When V5Si3N [P63/mcm] is calculated with r2SCAN, the shear elastic modulus is 140 GPa and the Young's modulus E is 346 GPa.
When Bi10Te3 [R-3m, no. 166] is calculated with r2SCAN, the visible light transmittance of a film 10 nm thick is 8 %, the plasmonic figure of merit −ε′/ε″ at 633 nm is 0.00, the reflectance R at λ = 633 nm is 65 %, the polarization-dependent reflectance difference (633 nm) is 4 points, the mean imaginary relative permittivity ε″ due to interband transitions in the 800–2500 nm range is 36.9 and the average C_abs/V of a small sphere in water (λ = 700–1350 nm) is 2.5 μm² per μm³.
We ran r2SCAN on Ag2InGaTe2Se2 [C2, no. 5] and found that its ΔH_f is -0.4 eV per atom.
We ran the Bethe-Salpeter equation (on r²SCAN's bands) on LiTmSiO4 [Pnma, no. 62] and found that its BSE binding energy of the lowest singlet exciton is 0.744 eV, its energy difference ΔE between the first non-dark singlet state and the lowest singlet state is 285 meV and its splitting between the lowest singlet and the lowest bright exciton is 285 meV.
When Tl2HgSnSe4 [I-42m, no. 121] is calculated with r²SCAN+rVV10, the net magnetic moment μ is 0.0 Bohr magnetons per atom.
We ran Boltzmann transport at a constant relaxation time (r²SCAN's bands fitted to HSE06's, with spin-orbit coupling) on MgAl2GeN4 [Pmn21] (temperature: 300, bands: hse06, doping: 19) and found that its thermoelectric power from the band structure alone for 10¹⁹ holes/cm³ at 300 K is 351 μV/K, its conductivity mass of holes (p = 10¹⁹ cm⁻³, T = 300 K) is 1.08 mₑ, its complexity factor at 300 K under 10¹⁹ cm⁻³ hole doping is 1.7, its p-type power factor maximised over carrier concentration at 300 K for a 10 fs scattering time is 6.8 μW/(cm K²), its best-axis power factor S²σ at optimal hole doping at 300 K for a relaxation time of 10 fs is 13.5 μW/(cm K²) and its p-type power factor anisotropy at 300 K (best-axis peak over worst-axis value at the same doping) is 4.6.
When CsPt2Se3 [R-3m, no. 166] is calculated with r2SCAN, the ΔH_f is -0.8 eV per atom.
When Ca3UO6 (tricalcium uranate) [P2_1/c, no. 14] is calculated with HSE06, the volume is 14 Å^3/atom. Experiment gives Ca3UO6 (P21) a volume of 14.16 Å³/atom (diffraction).
When Mo3Ni [Pm-3n, no. 223] is calculated with r2SCAN, the shear elastic modulus is 114 GPa and the Young's modulus E is 299 GPa.
We ran r2SCAN on the BaLu2Te4 (0 0 1) surface [Pnma, no. 62] and found that its specific surface energy is 0.5 J/m^2.
We ran r²SCAN+rVV10 on Aurivillius-phase strontium bismuth tantalate [Cmc2_1, no. 36] and found that its shear elastic modulus is 69 GPa and its Young's modulus E is 162 GPa.
When Magnéli phase tetravanadium heptoxide (gap: HSE06, wavelength: 589, thickness: 100) is calculated with r²SCAN+U, the calculated E_P at the smallest direct gap is 0.00 eV.
We ran r2SCAN on the Fe3GaGe2 (20-21) surface [P6/mmm, no. 191] and found that its electron work function is 4.5 eV.
When Y2AuAl [Amm2, no. 38] is calculated with r2SCAN, the shear elastic modulus is 35 GPa and the Young's modulus E is 90 GPa.
When Sc3Al5O12 [Ia-3d] is calculated with r2SCAN, the ε_elec from r2SCAN is 3.70.
When Pb5Bi2Te8 [P-3m1, no. 164] is calculated with r²SCAN+rVV10 (remark: without spin-orbit coupling), the calculated electronic band gap is 0.8 eV.